First-principles data

| crystal | space group | case | theory | remark | result | experiment |
|---|---|---|---|---|---|---|
| B12 Ba1 Y1 | P4/mmm | - | DFT (r2SCAN) | - | lattice parameter a 4.171 Å; length of lattice vector c 8.351 Å | - |
| Pd1 Sc1 Y1 | P31m | neutral Sc antisite on the Y site, 27-atom cell | DFT (r2SCAN) | - | mean outward relaxation of the nearest neighbours around the defect -0.040 Å; maximum atomic displacement in the host lattice 0.096 Å | - |
| La1 Pd1 Zn1 | P31m | - | DFT-PBEsol | - | DOS near EF (about ±0.4 eV) 0.667 states/eV per atom | - |
| Ge8 S3 Se5 | Pm | Sb on the S site (site 2 of 3), 1 in 6 | r2SCAN+rVV10 | - | lattice parameter a 4.386 Å; lattice parameter b 3.782 Å; length of lattice vector c 22.20 Å; average distance from the dopant site to its 3 nearest neighbors 2.859 Å; volumetric strain based on volume per atom 1.502 % | - |
| Hf1 Mo1 S6 Zr1 | P312 | - | rev-vdW-DF2 | doubtful: the cell and its end members may not have kept one structure | excess enthalpy over a mechanical mixture of P3̄1m HfZr₂S₆ and P3̄1m HfMo₂S₆ 57.07 meV per atom | - |
| As3 Ga5 N1 P1(010) | Cm | 7.6 Å film | WC | doubtful: it includes the strain energy of another functional's geometry | γ_surf 0.65 J/m² | - |
| Al6 Nb1 Ti1 | P4/mmm | - | hybrid DFT (HSE06) | - | DOS near EF (about ±0.4 eV) 0.440 states/eV per atom | - |
| Al3 Cu7 | C2/m | - | DFT (r2SCAN) | - | minimum atomic pair distance r_min 2.506 Å | - |
| In1 Ti1(001) | Pmma | 10.2 Å film | DFT (r2SCAN) | - | E_vac − EF 4.77 eV | - |
| Ca1 Si1 Sr1 | F4̄3m | neutral Si vacancy, 24-atom cell | hybrid DFT (HSE06) | - | net spin magnetisation per cell 2 μB; largest local magnetic moment (spin contribution) 0.031 μB | - |
| Pt1 Te5 | Cmmm | Au on the Pt site, 1 in 6 | DFT-PBEsol | - | substitution energy 0.66 eV | - |
| As2 Cd1 Sn2(112̄0) | R3̄m | 8.1 Å film | optB88-vdW | - | DOS near EF (about ±0.2 eV) 0.295 states/eV per atom | - |
| 1T-PtSe2 | P-3m1 | - | rev-vdW-DF2 | - | volume per atom 20.6 Å³ per atom | volume 20.18 Å³/atom (diffraction) |
| Ni1 Pd2 Te6 | P3̄1m | neutral Pd vacancy, 27-atom cell | PBEsol+DMFT | - | largest long-lived d-shell local moment in the paramagnetic state 0.087 μB; largest unscreened (instantaneous) d-shell local moment 1.019 μB | - |
| Cd2 Mg3 S8 Zn3 | Pm | neutral Mg antisite on the Cd site (site 2 of 2), 32-atom cell | r2SCAN+D4 | - | calculated maximum bandgap in the neighbourhood of the Fermi energy 2.636 eV; calculated gap between the highest occupied and lowest unoccupied levels 2.636 eV | - |
| Ga1 Ti3 Zn2(101) | P4/mmm | 8.1 Å film | DFT-PBEsol | - | E_vac − EF 3.99 eV | - |